Calculated properties

When Hf$_4$AuZn (No. 65) is calculated with DFT-PBEsol, the volume is 19.5 Å³/atom.
We ran DFT (LDA) on layered hexagonal MgMoN$_2$ ((0001) in-plane biaxial strain of +3%) and found that its volume is 9.8 Å³/atom. In experiments on unstrained MgMoN2 (P63/mmc), the volume is 9.68 Å³/atom (298 K, diffraction).
We ran DFT-r2SCAN on BaSrS2O6 (R-3) and found that its volume is 17.0 Å³/atom.
We ran DFT-r2SCAN on TaZrCrMo$_3$ (No. 160) and found that its volume is 16.8 Å³/atom.
When ZrTiTe4 (P2/m) is calculated with HSE06+D3(BJ), the volume is 26.1 Å³/atom.
We ran CAM-B3LYP on AcAgOSe (P4/nmm) and found that its volume is 22.0 Å³/atom.
We ran BEEF-vdW on Sc$_2$Hf$_3$N$_4$ (No. 164) and found that its volume is 12.9 Å³/atom.
We ran DFT-PBEsol on MgCd2ZnSe4 (P-42m) and found that its volume is 26.1 Å³/atom.
We ran DFT-PBEsol on ZnIn$_3$PTe$_3$Se (No. 1) and found that its volume is 29.8 Å³/atom.
We ran TM on Hf$_2$TiSiO$_8$ (No. 119) (at 9 GPa) and found that its volume is 11.0 Å³/atom.
We ran BEEF-vdW on ordered AuBr$_{1.5}$Cl$_{0.5}$ (No. 6) (at 2 GPa) and found that its volume is 28.2 Å³/atom.
We ran DFT-r2SCAN on PbGeSeTe (No. 160) and found that its volume is 29.2 Å³/atom.
When Na4OBrI (I4mm, #107) is calculated with MACE-MPA-0 (machine-learned potential), the volume is 24.2 Å³/atom.
When ordered SrRu$_2$SiAs$_{0.5}$P$_{0.5}$ (No. 38) (ε_[010] = -1%, uniaxial) is calculated with r2SCAN+D3(BJ), the volume is 17.8 Å³/atom.
We ran DFT (LDA) on tetragonal SrTiO3 (I4/mcm) and found that its volume is 11.5 Å³/atom. When SrTiO3 (I4/mcm) is measured, the volume is 11.84 Å³/atom (diffraction).
When ordered LaGaTe$_{1.5}$Se$_{0.5}$ (No. 6) is calculated with DFT-r2SCAN, the volume is 28.4 Å³/atom.
We ran HSE12s+SOC on W$_2$MoGeC$_4$ (No. 156) and found that its volume is 12.3 Å³/atom.
We ran PET-OMAD-S+D3(BJ) (machine-learned potential) on ordered AlAs$_{0.4}$Sb$_{0.6}$ (No. 119) ((001) in-plane biaxial strain of -1%) and found that its volume is 25.5 Å³/atom.
We ran r2SCAN+D3(BJ)-ATM on Ba$_3$Sc$_2$Cu$_2$O$_5$S$_2$ (No. 139) and found that its volume is 16.5 Å³/atom.
When CaV$_2$O$_6$ (calcium metavanadate) (No. 12) is calculated with DFT-r2SCAN, the volume is 14.2 Å³/atom.
We ran PET-MAD-S 1.6 (machine-learned potential) on Ca5TeSe4 (Immm) (at 0.5 GPa) and found that its volume is 27.2 Å³/atom.
We ran MACE-MPA-0 (machine-learned potential) on Nb$_2$N$_2$SO (No. 2) and found that its volume is 12.7 Å³/atom.
We ran DFT-PBEsol on ordered SrLiSi$_{0.5}$Ge$_{0.5}$ (No. 99) and found that its volume is 23.7 Å³/atom.
We ran BLYP on AlNbO4 (F-43m) and found that its volume is 24.6 Å³/atom.